Compound & Space group & Case & Method & Remark & Result & experimental value \\
\hline
Hf₂MnRh & P4/mmm & +1.6% uniaxial strain along [110], other dimensions held & DFT (r2SCAN) & doubtful & mean Fermi velocity 4.316 10⁵ m/s & - \\
LaAu₂ZnGe & I4̄m2 & - & DFT (r2SCAN) & - & density 10.62 g/cm³; mean distance to the nearest neighbour 2.743 Å; lattice constant a 4.423 Å; lattice constant c 10.72 Å; mean distance from the Ge site to its 4 nearest neighbours 2.576 Å & - \\
BaMg₂S₃ & Immm & - & rMS-RPBEl & - & volume 23.8 Å³ per atom & - \\
SICl & P1 & on the lattice of SeICl & rVV10 & without LO-TO splitting & top optical phonon 425 cm⁻¹ & - \\
La₃In₂Ga & P3̄m1 & +1.5% uniaxial strain along [11-20] & DFT (PBEsol) & - & lowest optical phonon at the zone centre (negative if imaginary) 58.85 cm⁻¹ & - \\
BTe & P3̄m1 & - & r2SCAN+D3(BJ) & without LO-TO splitting & top optical phonon 999 cm⁻¹ & - \\
AgBrCl & P21/m & -1% uniaxial strain along [010] & GFN1-xTB (tight binding) & doubtful: it relaxed to a cell whose proportions differ from the given one's by over 8% & density of states within about 0.2 eV of the Fermi level 0.772 states/eV per atom; energy relative to the unstrained cell 0.290 meV/atom; uniaxial stress, positive in tension -0.462 GPa & - \\
silver aluminum sulfide (AgAlS₂) & P4̄m2 & - & DFT (r2SCAN) & - & energy of formation -0.89 eV per atom & - \\
CaCdSi & P4/nmm & on the lattice of CaMgSi & DFT (LDA) & - & density of states within about 0.2 eV of the Fermi level 0.226 states/eV per atom & - \\
Pd7PtIn4 & P-1 & - & hybrid DFT (HSE06) & - & volume 16.6 Å³ per atom & - \\
In5Ga2As3P4 & R3m & - & DFT (r2SCAN) & doubtful & lattice thermal conductivity along the c axis at 300 K 15.52 W/(m K) & - \\
RaAs2O6 & P-31m & - & PET-MAD-S 1.6 (machine-learned potential) & - & lowest optical phonon at the zone centre (negative if imaginary) 87.78 cm⁻¹ & - \\
Pb5SnS5Te & P3m1 & - & vdW-DF-cx & doubtful: it includes the strain energy of another functional's geometry & energy of formation -0.52 eV per atom & - \\
InGa₃Al₂P₆ & Pmm2 & - & DFT (LDA) & - & hole mass (harmonic mean over directions) 0.367 m_e & - \\
La₂Zr₂O₅Te₂ & I4/mmm & at 3 GPa & MACE-MPA-0+D3(BJ) (machine-learned potential) & - & volume 19.7 Å³ per atom & - \\
Co₄In₃Ge & Pmmm & - & DFT (PBEsol) & - & volume 14.0 Å³ per atom & - \\
ordered Cs₂AuSb₀.₅P₀.₅ & Amm2 & - & LAK & - & hole mass (harmonic mean over directions) 1.058 m_e & - \\
ordered MgSe₀.₇₅Te₀.₂₅ & Cm & +0.5% uniaxial strain along [010] & DFT (PBEsol) & without LO-TO splitting & top optical phonon 302 cm⁻¹ & - \\
Bi3SbS4Br4 & P1 & - & rVV10 & - & volume 28.5 Å³ per atom & - \\
Ti4N5 & I4/m & - & hybrid DFT (HSE06) & - & density of states within about 0.2 eV of the Fermi level 0.173 states/eV per atom & - \\
ZnC₄H₄SeS₃ & P1 & at 2 GPa & mTASK & - & calculated band gap 2.77 eV & - \\
GaAlP2 & R3m & -0.75% biaxial strain in the (0001) plane & DFT (r2SCAN) & - & strain normal to the (0001) plane 0.349 % & - \\
Cu₂ZnSiS₂Se₂ & Fmm2 & - & DFT (r2SCAN) & - & volume 19.4 Å³ per atom & - \\
Ga₂AlB₂N₅ & R3m & - & DFT (LDA) & - & mean electron mass 0.43 electron masses & - \\
hexagonal osmium monoboride & - & - & PET-OMAD-S (machine-learned potential) & without LO-TO splitting & top optical phonon 610 cm⁻¹ & - \\
BaCu₂As₂ & P4/mmm & on the lattice of BaPd2As2 & DFT (r2SCAN) & without LO-TO splitting & top optical phonon 175 cm⁻¹ & - \\
V₂Al & Cmcm & +3% biaxial strain in the (010) plane & r2SCAN+D3(BJ)-ATM & - & volume 14.0 Å³ per atom & - \\
GeI2 & R-3m & - & evGW0@r2SCAN & - & calculated smallest direct gap 2.952 eV & GeI2 (P-3m1): band gap 2.59 eV (optical measurement) \\
Cs₂PbBrI₃ & Immm & +1.6% biaxial strain in the (001) plane, other dimensions held & DFT (r2SCAN) & - & mean electronic relative permittivity 3.622; long-wavelength refractive index (mean over directions) 1.903 & - \\
HfAsP & P4/nmm & - & DFT (r2SCAN) & without LO-TO splitting & top optical phonon 332 cm⁻¹ & - \\
L12 PtPd₃ & Pm3̄m & -1% biaxial strain in the (001) plane & DFT (LDA) & without LO-TO splitting & top optical phonon 238 cm⁻¹ & - \\
W5Pt & Cmmm & - & EAM (force field) & doubtful: it relaxed to a cell whose proportions differ from the given one's by over 8% & shear modulus (Hill average) 126.9 GPa; Young's modulus (Hill average) 329.7 GPa; Poisson's ratio (Hill average) 0.299; longitudinal speed of sound in a polycrystal 4.803 km/s; transverse speed of sound in a polycrystal 2.572 km/s; elastic Debye temperature 338.9 K & - \\